First-principles data

With HSEsol, we obtain for YAl3N4 (Pm-3m) a calculated direct band gap of 2.748 eV.

With r2SCAN+rVV10, we obtain for AlIn₂Sc₂N₅ (R3m) a calculated direct band gap of 2.015 eV.

Calculations on Al₂GaSb₃ (Imm2) with LDA (VWN) yield a calculated direct band gap of 0.756 eV.

Calculations on AlGaCu₂O₄ (P-3m1) with GW (G0W0@PBE) yield a calculated direct band gap of 3.509 eV.

Measurements on BP (F-43m) find a smallest direct gap of 4.25 eV (film, photo- and electroreflectance). Calculations on zinc-blende BP (F-43m) (-1.5% biaxial strain in the (111) plane) with PBEsol yield a calculated direct band gap of 3.132 eV.

Calculations on ordered Mg₀.₅Zn₀.₅Se (P6₃mc) (at 8 GPa) with HSE06@PBE yield a calculated direct band gap of 3.266 eV.

Calculations on GaInPAs (P-4m2) (-2.4% biaxial strain in the (110) plane) with HSE06@PBE yield a calculated direct band gap of 0.950 eV.

With HSEsol, we obtain for ScInO3 (R32) (at 8 GPa) a calculated direct band gap of 4.899 eV.

With GW (G0W0@PBE), we obtain for Al₂Ga₄P₅As (Cm) a calculated direct band gap of 2.183 eV.

Calculations on In2PCl (P-6m2) with GW (G0W0@PBE) yield a calculated direct band gap of 1.121 eV.

With r2SCAN, we obtain for NaH (Fm-3m) a calculated direct band gap of 5.253 eV.

With PBEsol, we obtain for Nb₂YLaO₈ (C2) (-1.5% uniaxial strain along [010], other dimensions held) a calculated direct band gap of 3.713 eV.

Calculations on VAgO₃ (Fd-3m) (on the lattice of AgTaO3) with PW91 yield a calculated direct band gap of 0.943 eV.

Calculations on Cd₄SSe₂Te (Pm) (+2.25% biaxial strain in the (010) plane) with PBEsol (remark: doubtful: the gap is so narrow that the bands may be crossed or inverted) yield a calculated direct band gap of 0.115 eV.

With PBEsol, we obtain for TiSiO₄ (P2) a calculated direct band gap of 3.638 eV.

Calculations on Mo₃WS₃Te₅ (Pm) (+1.6% biaxial strain in the (001) plane, other dimensions held) with HSE06@PBE yield a calculated direct band gap of 1.303 eV.

As measured, HfS0.5Se1.5 (alloy, P-3m1) has a band gap of 1.35 eV (300 K, optical absorption edge). With PBE+D3(BJ), we obtain for ordered HfS₀.₅Se₁.₅ (P3m1) a calculated direct band gap of 1.170 eV.

Calculations on KMgYH6 (P3m1) with PBEsol yield a calculated direct band gap of 2.202 eV.

With HSEsol, we obtain for Ti₂HfPb₃O₉ (P-3m1) a calculated direct band gap of 3.496 eV.

Calculations on ZrHf₂SSe₅ (P3m1) (-1.6% biaxial strain in the (0001) plane) with HSE06 (remark: doubtful: the step to a band edge, which was taken from another method's bands, may not hold here) yield a calculated direct band gap of 1.578 eV.

With HSE06@PBE, we obtain for ZrPbO₃ (P4mm) (-0.75% biaxial strain in the (001) plane) a calculated direct band gap of 3.761 eV.

As measured, CdTe (F-43m) has a band gap of 1.47 eV (direct). Calculations on zinc-blende CdTe with LDA yield a calculated direct band gap of 0.613 eV.

Calculations on Sc₄PbTe₇ (P-3m1) with PBE0 yield a calculated direct band gap of 2.321 eV.

With LDA, we obtain for K6ZnS4 (P63mc) (-0.75% uniaxial strain along [11-20]) a calculated direct band gap of 1.877 eV.